Calculated properties

Within r2SCAN+rVV10, CsSnSb [Imm2] is found to have a net magnetic moment μ of 0.0 μ_B/atom.
YZn3N3 [R3m] was studied in HSE, where its calculated band gap equals 1.8 eV.
Within r²SCAN, Sr2InReO6 [P21/c] is found to have a calculated direct gap E_g^dir of 0.28 eV.
Ag4P2O7 [Cm] was studied in r²SCAN, where its formation energy per atom equals -1.4 eV/atom. Experimentally, Ag4P2O7 (phase not stated) has a formation enthalpy of -1896.3 kJ/mol.
Within r²SCAN, D011 nickel trialuminide is found to have a calculated density of 4.05 g/cc, an E_compound − E_competing phases of -12 meV/atom, an atomization energy per atom of 4.27 eV/atom and a DOS at E_F of 0.26 per eV per atom. As measured, NiAl3 (Pnma) has a density of 3.957 g/cm³ (X-ray).
Within GGA-PBE, TlAg3Te2 [Pmmn] is found to have a calculated density of 8.00 g/cc, an E_compound − E_competing phases of 13 meV/atom and an atomization energy per atom of 2.54 eV/atom.
stannite Cu2HgGeTe4 was studied in r2SCAN+rVV10, where its bulk modulus B_0 equals 55 GPa.
beryllium sulfate (BeSO4) [I-4] was studied in r²SCAN, where its modulus of rigidity equals 37 GPa and its Young modulus equals 83 GPa.
Be2NbN3 [P-3m1] was studied in r²SCAN, where its calculated direct gap E_g^dir equals 1.34 eV.
Cu2ZrCl6 [C2/m] was studied in r²SCAN, where its average volume per atom equals 25 Å³/atom.
lead fluoride (PbF2) [P-62m] (gap: HSE06, wavelength: 589, thickness: 500) was studied in r2SCAN+rVV10 with independent particles and HSE06's gap, at 589 nm, where its refractive index n (λ = 589 nm) equals 1.95 and its birefringence Δn at 589 nm equals 0.021. Experiment gives PbF2 (cubic, Fm-3m) a refractive index of 1.818 (single crystal, at 400 nm).
Li2Mn3Si2O8 [P1] was studied in GGA-PBE, where its average volume per atom equals 12 Å³/atom.
Within HSE, ThUO2N2 [R-3m] is found to have a calculated band gap of 3.6 eV.
Within PBEsol+DMFT at 600 K with a fixed double counting, Ti4FeSi3 [I4/mcm] (double counting: fixed, kelvin: 600) is found to have a magnetic-ion character at the poorer band edge in DMFT, set to 0 if gapless or if a wide band determines the gap of 0.0 %.
Within r2SCAN+rVV10, Ba2NCl [R-3m] is found to have a calculated direct gap E_g^dir of 1.17 eV.
Rb2Cu3ScF12 [P1] was studied in r²SCAN, where its average volume per atom equals 15 Å³/atom.
Within r2SCAN+U, IrVO4 [Cmcm] is found to have a formation energy per atom of -1.7 eV/atom.
Within r²SCAN, chromium dioxide (CrO2) [C2/m] is found to have an average volume per atom of 10 Å³/atom. Experiment gives CrO2 (P42/mnm) a volume of 9.50 Å³/atom (diffraction).
Within r²SCAN, Y2CrRu3 [P63/mmc] is found to have a maximum local magnetic moment of 2.89 μ_B, a magnetic polarization J of 0.00 T, a magnitude of the spin polarisation of the Fermi-level density of states of 0.0 % and a min(E_non-FM) − E_FM of -36 meV per magnetic atom.
Cs2SnI2Cl2 [Fmm2] was studied in evGW0, where its calculated band gap equals 2.7 eV. Experimentally, Cs2SnI2Cl2 (I4/mmm) has a band gap of 2.62 eV.
Within r²SCAN, NaLu5S8 [C2/m] is found to have a formation energy per atom of -2.2 eV/atom.
NaAgPb2F6 [R3] was studied in HSE, where its calculated direct gap E_g^dir equals 4.91 eV.
ordered In0.5Al1.5O3 [Cm] was studied in r²SCAN, where its calculated density equals 4.60 g/cc, its E_compound − E_competing phases equals 76 meV/atom and its atomization energy per atom equals 5.89 eV/atom.
Within r²SCAN, europium(II) metaborate (EuB2O4) [Aea2] (remark: the magnetic order is undecided) is found to have a maximum local magnetic moment of 6.76 μ_B, a magnetic polarization J of 0.96 T and a min(E_non-FM) − E_FM of 0.0 meV per magnetic atom.